First-principles data

## orthorhombic I2SSb2Se (space group Pmn2_1), (001) biaxial strain, ε = -1%
PBE+D3(BJ) results
cell volume per atom: 29.5 Å3/atom

## orthorhombic NiSi (space group Pnma)
GFN1-xTB (tight binding) results
remark: doubtful: it relaxed to a cell whose proportions differ from the given one's by over 8%
cell volume per atom: 13.9 Å3/atom
expt.: volume = 12.15 Å³/atom (diffraction)

## orthorhombic In2P2Pb (space group Cmcm)
GGA-PBEsol results
cell volume per atom: 24.3 Å3/atom

## 1T'-TaTe2 (space group C2/m), (001) biaxial strain, ε = -0.5%
r2SCAN+D3(BJ) results
cell volume per atom: 26.3 Å3/atom
expt.: unstrained TaTe2 (C2/m): volume = 26.32 Å³/atom (diffraction)

## rocksalt GaSb
LDA results
cell volume per atom: 23.0 Å3/atom

## PbTi2ZrS6 (space group P4/mmm)
PET-OMAD-S (machine-learned potential) results
cell volume per atom: 19.5 Å3/atom

## hexagonal ReTe4Ti (space group P-6m2), under an applied pressure of 0.5 GPa
rVV10 results
cell volume per atom: 27.2 Å3/atom

## monoclinic Al6Co2RhRu3 (space group Cm), (001) biaxial strain, ε = -3.6%
TPSS results
cell volume per atom: 12.1 Å3/atom